DFT results

Cu3AsS4 (Pmn21), -0.8% biaxial strain in the (001) plane
functional: SCAN
computed electronic band gap: 0.18 eV
experiment: unstrained Cu3AsS4 (Pmn21): band gap 1.24 eV

Mg2ZnO3 (P-3m1), -1.6% uniaxial strain along [0001]
functional: GW (G₀W₀@PBE)
computed electronic band gap: 5.34 eV

rhombohedral PtNiSi₄ (R3̄m)
functional: LAK
computed electronic band gap: 0.00 eV

tetragonal CuHg₃ (I4/mmm)
functional: PBEsol
computed electronic band gap: 0.00 eV

orthorhombic ordered In₀.₅Ga₀.₅N (Pmmn)
functional: r2SCAN
computed electronic band gap: 0.83 eV
experiment: In0.5Ga0.5N (alloy, wurtzite, P63mc): band gap 1.75 eV (film, 295 K, optical absorption)

ScGe2SbS5 (P3m1)
functional: HSE06
computed electronic band gap: 1.07 eV

rock-salt BaSe (Fm-3m), at 1 GPa
functional: HSE06@PBE
computed electronic band gap: 2.66 eV
experiment: BaSe (Fm-3m) at ambient pressure: band gap 3.7 eV

Ba2ZrTiO6 (Amm2)
functional: HSE06+D3(BJ)-ATM
computed electronic band gap: 4.33 eV
experiment: Ba2ZrTiO6 (alloy, Pm-3m): band gap 3.3 eV (diffuse reflectance)

ZrHf3O8 (C2/m), at 6 GPa
functional: HSE06
computed electronic band gap: 5.60 eV

tetragonal NaMnP (P4/nmm)
functional: HSE06
computed electronic band gap: 0.00 eV

monoclinic TiRuIr₂Si₈ (P2/m), at 4 GPa
functional: PBEsol
computed electronic band gap: 0.00 eV

monoclinic ordered GaP₀.₅As₀.₅ (Cm), +3.6% biaxial strain in the (010) plane
functional: LDA
computed electronic band gap: 0.00 eV
experiment: unstrained GaP0.5As0.5 (alloy, F-43m): band gap 2.0 eV (300 K)

SnSi3 (P-4m2), +3% biaxial strain in the (001) plane, other dimensions held
functional: r2SCAN
computed electronic band gap: 0.59 eV

WMoS4 (P-6m2), -1% uniaxial strain along [11-20]
functional: GW (G₀W₀@PBE)
computed electronic band gap: 1.26 eV
experiment: unstrained WMoS4 (alloy, P63/mmc): band gap 1.4 eV (photoluminescence at ambient conditions)

2H-tungsten diselenide, +1.2% biaxial strain in the (0001) plane
functional: GW (G₀W₀@PBE)
computed electronic band gap: 1.21 eV
experiment: unstrained WSe2 (P63/mmc): band gap 1.2 eV (indirect)

trigonal ordered W₀.₇₅Mo₀.₂₅SSe (P3m1), -3% biaxial strain in the (0001) plane
functional: PBEsol
computed electronic band gap: 0.76 eV

As, sheet
functional: HSE06
computed electronic band gap: 0.68 eV

Tl2Pb2CrO6 (I4/mmm), on the lattice of Tl2Pb2CuO6
functional: PBE+rVV10L+U
computed electronic band gap: 0.00 eV

tetragonal ordered In₀.₂Ga₀.₄Al₀.₄As (I4̄m2), +1% biaxial strain in the (001) plane
functional: revPBE
computed electronic band gap: 0.31 eV

trigonal ordered MgSe₀.₂₅Te₀.₇₅ (P3m1), -1.5% biaxial strain in the (0001) plane, other dimensions held
functional: HSE06@PBE
computed electronic band gap: 2.92 eV

trigonal lead bromide (PbBr₂) (P3m1)
functional: HSE03
computed electronic band gap: 3.16 eV
experiment: PbBr2 (Pnma): band gap 4.23 eV (from exciton spectrum)

rhombohedral bismuth ferrite
functional: HSE06
computed electronic band gap: 3.35 eV

monoclinic ordered Sn₀.₂Si₀.₈C (Cm)
functional: HSE06@PBE
computed electronic band gap: 1.88 eV

tetragonal Si₂CGe (I4̄2d), +1.5% biaxial strain in the (100) plane, other dimensions held
functional: PBE0@PBE
computed electronic band gap: 1.71 eV

orthorhombic SnPbZrTiO₆ (Pmm2)
functional: PBEsol
computed electronic band gap: 1.49 eV

rhombohedral NaBiSSe (R3m)
functional: GW (G₀W₀@PBE)
computed electronic band gap: 1.90 eV

trigonal PbHgS₂ (P3m1)
functional: rev-vdW-DF2
computed electronic band gap: 0.62 eV

GeSb2SeTe3, sheet, +1% biaxial strain in its plane
functional: HSE06@PBE
computed electronic band gap: 1.02 eV

tetragonal Ga₂S₂Te (I4₁md), +2.4% biaxial strain in the (001) plane
functional: HSE06@PBE
computed electronic band gap: 2.93 eV

trigonal lanthanum yttrium oxide (LaYO₃) (P3̄m1), -3% biaxial strain in the (0001) plane
functional: PBEsol
computed electronic band gap: 3.89 eV

tetragonal lead titanate (P4mm)
functional: PBE
remark: doubtful: it relaxed to a cell whose proportions differ from the given one's by over 8%
computed electronic band gap: 1.90 eV

hexagonal TaW₂MoS₈ (P6̄m2), +0.5% biaxial strain in the (0001) plane
functional: LDA
computed electronic band gap: 0.00 eV